Calculated properties

LiSrBO3 [P21/c] / PBEsol / lattice constant a 6.498 Å / lattice constant b 6.645 Å / lattice constant c 7.724 Å / cell angle β 123.30 degrees [observed: a = 6.476, b = 6.684 Å (diffraction, on the paper's own axes)]
A15 Ti$_3$Ir / LAK / magnetic moment 0.10 μB/atom